Mg3Sb2 (P-3m1)
functional: HSE06+D3
calculated energy gap: 0.56 eV
experiment: band gap 0.82 eV (0 K)

GdMnO3 (Pnma)
functional: BLYP
calculated energy gap: 0.96 eV
experiment: band gap 1.2 eV (UV-visible absorption)

Gd2O3 (Ia-3), on the r2SCAN structure
functional: r2SCAN+U, with Gd³⁺ and U = 5 eV
calculated energy gap: 4.00 eV
experiment: band gap 5.3 eV (approximate)

Cs2CdGe3S8 (P212121)
functional: r²SCAN
calculated energy gap: 2.73 eV
experiment: band gap 3.38 eV (orthorhombic)